Simulation summary

crystal, symmetry, system, observed, functional, remark, result
lithium sulfide, #224, -, Li2S (Fm-3m): formation enthalpy = -441.4 kJ/mol (298 K), PET-OMAD-S (machine-learned potential), -, heat of formation -0.99 eV/atom
SnGe2Se3, #123, -, -, HSE06, "doubtful: the step to a band edge, which was taken from another method's bands, may not hold here", calculated band gap E_g 0.00 eV
SnGeO4, Cmmm, -, -, rev-vdW-DF2, -, average volume per atom 11.2 Å³ per atom
ordered GaP0.75As0.25, #25, -, -, LDA, -, average volume per atom 20.2 Å³ per atom
cubic KCdF3, Pm-3m, -, KCdF3 (Pnma): volume = 16.13 Å³/atom (diffraction), PBEsol, -, average volume per atom 17.0 Å³ per atom
CrCu4NaF12, #65, -, -, PBE+U, -, lattice parameter a 6.661 Å; length of lattice vector b 7.115 Å; c-axis length 9.511 Å
ordered Sn0.25Si0.75O2, #5, pressure: 9 GPa, -, HSE06@PBE, -, calculated smallest direct gap 5.148 eV
wurtzite zinc telluride, #186, -, "ZnTe (F-43m): shear modulus = 23.4 GPa, Young's modulus = 61.1 GPa", bond-order (force field), -, Hill-averaged shear modulus G_H 21.46 GPa; VRH-averaged elastic modulus E 57.41 GPa; elastic modulus C11 87.88 GPa; elastic modulus C12 45.99 GPa; elastic modulus C13 41.01 GPa; elastic modulus C33 97.66 GPa
NiPt2CoSi4, #6, pressure: 3 GPa, -, r2SCAN, -, lattice parameter a 5.256 Å; length of lattice vector b 3.436 Å; c-axis length 5.837 Å; density 9.768 g/cm³; mean NN distance 2.309 Å; shortest Ni–neighbor distance in the first coordination shell 2.250 Å
NiCoRu2Si8, #160, -, -, MACE-MPA-0 (machine-learned potential), -, K_0 166 GPa
Ni2CoCu3P3, #38, "(010) in-plane biaxial strain of -1.5%, no out-of-plane cell relaxation", -, PBE, -, electronic DOS g(E_F) 0.509 states/eV per atom; strain-induced change in total energy 7.385 meV/atom
PbHCl, #194, -, -, PET-OMAD-S (machine-learned potential), -, lowest zone-center optical phonon frequency (negative if imaginary) 30.60 cm-1